* zirconium niobium antimonide (ZrNbSb) (I4/mmm), +2% biaxial strain parallel to (100), zero out-of-plane strain: r2SCAN meta-GGA lowest Γ-point phonon frequency excluding acoustic modes (imaginary reported as negative) 83.15 cm-1
* Si2C (I-4m2): r2SCAN meta-GGA density of states within about 0.2 eV of the Fermi energy 0.112 states/eV per atom
* thallium niobium oxide (TlNbO4) (P2/c): vdW-DF2 computed band gap 1.75 eV
* In2AlP2As (I-4m2), (001)-plane biaxial strain: +0.8%: GFN1-xTB (tight binding) atomic volume 24.9 Å3/atom
* B2Sc3N5 (R3m): MACE-MPA-0 (machine-learned potential) (remark: without LO-TO splitting) highest optical phonon frequency at Γ 1034 cm-1
* GeSe2 (I-42d), -3% biaxial strain in the (110) plane: r2SCAN meta-GGA atomic volume 27.4 Å3/atom
* FrInO2 (I-42d): HSE06 hybrid DFT computed band gap 3.14 eV
* intermetallic SrAgZnGa (R3m): r2SCAN+rVV10 density of states within about 0.2 eV of the Fermi energy 0.451 states/eV per atom, avg. Fermi velocity v_F 6.107 10⁵ m/s
* Ca4GeS5 (I4): PET-MAD-S 1.6 (machine-learned potential) formation energy per atom -2.02 eV atom⁻¹
* Li2MoOF5 (Cm): WC total magnetic moment per atom 0.11 μ_B/atom
* AlBAsSb (Pmm2): HSE12 (remark: doubtful) computed band gap 0.27 eV
* zircon-type LuPO4: PET-OMAD-S (machine-learned potential) atomic volume 11.7 Å3/atom; vs measured: volume = 11.45 Å³/atom (diffraction)
* Ga2AsSb (P3m1): HISS atomic volume 25.3 Å3/atom
* TiTa3C2P2 (P3m1), on the lattice of TiV3C2P2: HSE03+SOC computed band gap 0.00 eV
* MoTe2 (P-6m2): PBEsol+DMFT long-time d-shell moment in the paramagnet (maximum over sites) 0.041 μ_B, largest equal-time local magnetic moment of any d shell 1.786 μ_B
* GaBAs2 (P3m1), (0001)-plane biaxial strain: +1.2%: HSE06 hybrid DFT computed direct gap E_g,dir 0.786 eV
* intermetallic Zr5Sn (Cmmm): r2SCAN+SOC formation energy per atom -0.26 eV atom⁻¹
* intermetallic Zr4CdGa (I422), -1% axial strain in the [110] direction: MACE-MPA-0 (machine-learned potential) lowest Γ-point phonon frequency excluding acoustic modes (imaginary reported as negative) 51.02 cm-1
* beryllium cadmium zinc sulfide (Be3Cd2Zn2S7) (R3m): r2SCAN meta-GGA computed direct gap E_g,dir 2.256 eV
* Eu4MgSe2Te3 (R3m): MGGAC total magnetic moment per atom 2.80 μ_B/atom
* In4Al2As3P3 (P3m1): DFT (PBEsol) atomic volume 24.9 Å3/atom
* lithium tin fluoride (Li2SnF6) (P-31m): sX-LDA computed direct gap E_g,dir 8.630 eV
* intermetallic ZrAu2Al (Immm): HSE06 hybrid DFT atomic volume 18.0 Å3/atom
* magnesium sodium tin telluride (MgNa2SnTe4) (I-4): v2-sregTM reciprocal of the direction-averaged inverse hole effective mass 0.541 m₀
* In4AlP4Sb (R3m): r2SCAN meta-GGA lowest Γ-point phonon frequency excluding acoustic modes (imaginary reported as negative) 37.65 cm-1
* alpha-GeTe, at 1 gigapascals: r2SCAN meta-GGA atomic volume 27.1 Å3/atom; vs measured: GeTe (Fm-3m) at ambient pressure: volume = 27.27 Å³/atom (diffraction)
* indium gallium sulfide (InGaS3) (Cmc2_1): MACE-MPA-0+D3(BJ) (machine-learned potential) atomic volume 22.0 Å3/atom
* zirconium ruthenium bromide (ZrRuBr6) (P31m): DFT-LDA conduction-band effective mass 1.41 m₀
* Cd2Zn3O5 (R3m): MS-B86bl (remark: doubtful: it includes the strain energy of another functional's geometry) formation energy per atom -1.05 eV atom⁻¹
* 15R-ZnS (R3m), +2.4% uniaxial strain along [11-20]: HSE12s computed direct gap E_g,dir 3.506 eV; vs measured: unstrained ZnS (zinc blende, F-43m): band gap = 3.7 eV
* monoclinic BaCO3 (P21/m), at 4 GPa: r2SCAN meta-GGA first-shell C bond distance (max.) 1.286 Å, relative volume variation -11.82 %
* intermetallic Ti3Ga (Pm-3m): HSE06 hybrid DFT density of states within about 0.2 eV of the Fermi energy 0.644 states/eV per atom